Computed values

1. Zr2Hf2C3N (R3m): DFT-PBE a 3.293 angstrom, lattice parameter c 32.22 angstrom, density ρ 9.704 g/cm3, mean nearest-neighbor separation 2.298 angstrom, minimum first-shell distance around Zr 2.285 angstrom, first-shell Zr bond distance (max.) 2.371 angstrom
2. SrLi4Se2I2 (P4/mmm), uniaxial [110] strain of -2%: DFT-PBEsol a 4.642 angstrom, lattice parameter c 11.34 angstrom, density ρ 3.582 g/cm3, mean nearest-neighbor separation 2.663 angstrom, minimum first-shell distance around Se 2.461 angstrom, first-shell Se bond distance (max.) 2.461 angstrom
3. Pd2Au3In2Ge3 (P2/m): DFT-PBE density of states within about 0.2 eV of the Fermi energy 0.390 states/eV per atom
4. MgMnOS (Cm), +3.6% uniaxial strain along [100], other dimensions held: DFT-PBE magnetization M 0.00 Bohr magnetons per atom
5. ordered Cu3P0.5As0.5 (P4/mmm): DFT-PBE (remark: without LO-TO splitting) highest phonon wavenumber at q = 0 (without LO–TO splitting) 244 cm⁻¹
6. Cu7MnSb4 (Amm2): DFT-PBEsol (remark: doubtful: it includes the strain energy of another functional's geometry) E_form 0.03 eV/atom
7. AlCuAgPt (Pmmm): DFT-PBEsol E_form -0.37 eV/atom
8. Pb3CdSn2S6 (Cmmm), +0.75% biaxial strain in the (100) plane: DFT-PBEsol (remark: doubtful: the average over energy may be far from the value at the Fermi level itself, and can even change the other way) density of states within about 0.4 eV of the Fermi energy 0.056 states/eV per atom
9. LuTaO4 (R-3m): PET-OMat-S+D3(BJ) (machine-learned potential) lowest ω_opt(Γ) (< 0 if imaginary) 38.83 cm⁻¹
10. Al2InN3 (Cm): PBE0@PBE calculated Eg (direct) 3.468 eV
11. InS (indium monosulfide) (Pnnm): PBE0 calculated Eg (direct) 3.147 eV; vs observed: smallest direct gap = 2.58 eV (orthorhombic, single crystal, 10 K, optical absorption)
12. AgNb (P4/mmm): DFT-PBEsol cell volume per atom 16.8 A^3/atom
13. BeLiP (P4/nmm), +0.5% (001) biaxial strain: DFT-r2SCAN cell volume per atom 13.1 A^3/atom; vs observed: unstrained BeLiP (P4/nmm): volume = 13.15 Å³/atom (diffraction)
14. TiSnTe4 (P3m1): DFT (LDA) density of states within about 0.2 eV of the Fermi energy 0.617 states/eV per atom
15. ZrLa2SrO6 (P2_1/c): SevenNet-0+D3(BJ) (machine-learned potential) Hill shear modulus 45.14 GPa, E_Hill 116.9 GPa
16. MoTaS2Se2 (P3m1): PBE+D3(BJ) density of states within about 0.4 eV of the Fermi energy 0.351 states/eV per atom
17. CaH2O2, sheet, +3% biaxial strain in its plane: DFT-PBE ionisation energy 4.92 eV
18. Na2PF (P3), [0001] axis strained by +1.5%, remaining dimensions unchanged: DFT-PBEsol calculated energy gap 0.00 eV
19. Pt5NiSi3 (Amm2), -3% biaxial strain in the (001) plane: DFT-r2SCAN density of states within about 0.2 eV of the Fermi energy 0.207 states/eV per atom
20. TiPtSi (F-43m): DFT-PBEsol cell volume per atom 16.6 A^3/atom
21. ordered W0.125Mo0.875 (P2/m), +1.6% (100) biaxial strain: DFT-PBE first-shell Mo bond distance (max.) 2.782 angstrom, ε⊥ (normal to the (100) plane) -1.413 %
22. Sn2Cu3In2 (C2/m): DFT-PBE a 5.679 angstrom, lattice parameter b 3.427 angstrom, lattice parameter c 14.64 angstrom, density ρ 7.729 g/cm3, mean nearest-neighbor separation 2.747 angstrom, angle between the a and c axes of the conventional cell 97.24 °
23. ZrNbSi2 (Pm): rSCAN density of states within about 0.4 eV of the Fermi energy 0.437 states/eV per atom
24. FeNi (R-3m): MACE-MPA-0 (machine-learned potential) ΔE relative to C2/m 34.91 meV atom⁻¹